First-principles data

Task: estimate the r²SCAN result for SnBrF$_3$ [P4/nmm, No. 129].
Answer: electronic permittivity by r2SCAN 2.70

Q: What does r2SCAN+rVV10 give for Cs$_2$TlCdBr$_2$Cl$_4$ [P4/mmm, No. 123] (non-spin-polarized)?
A: The volume is 32.9 Å³ per atom.

Q: What does Boltzmann equation in PET-MAD, on a structure that the potential relaxed and DFT didn't give for CuGa$_2$AsS$_2$ [I$\bar{4}$m2, No. 119] (temperature: 300)?
A: The mean lattice thermal conductivity at 300 K by the Boltzmann equation in a learned potential is 8.02 W/(m K), the lattice thermal conductivity in its best direction at 300 K by the Boltzmann equation in a learned potential is 9.05 W/(m K), the lattice thermal conductivity in its worst direction at 300 K by the Boltzmann equation in a learned potential is 5.97 W/(m K), the ratio of the best direction's lattice thermal conductivity to the worst's at 300 K by the Boltzmann equation in a learned potential is 1.51, the mean lattice thermal conductivity with one isotope of each element at 300 K by the Boltzmann equation in a learned potential is 8.07 W/(m K) and the mean width of the phonons, as a share of their frequency, at 300 K by the Boltzmann equation in a learned potential is 2.2 %.

Task: estimate the r²SCAN result for BaMg$_2$Au$_2$ [I4/mmm, No. 139].
Answer: volume 25.3 Å³ per atom

When InPS4 (I-4) is measured, the band gap is 3.44 eV and the density is 3.177 g/cm³ (tetragonal, calculated from X-ray cell).
Task: estimate the HSE06+D3 result for InPS$_4$ [I$\bar{4}$, No. 82].
Answer: calculated least direct gap 3.69 eV and density 3.28 g/cm³

Q: What does HSE06 give for NaScS$_2$ [R3m, No. 160]?
A: The calculated band gap is 2.74 eV.

Task: estimate the GGA-PBE result for MgZrGe [Pnma] (compare: mixture).
Answer: band gap in PBE 0.00 eV

Task: estimate the r2SCAN+rVV10 result for Tl2I3Br [P4/mmm] (remark: without LO-TO splitting).
Answer: top optical phonon 176 cm⁻¹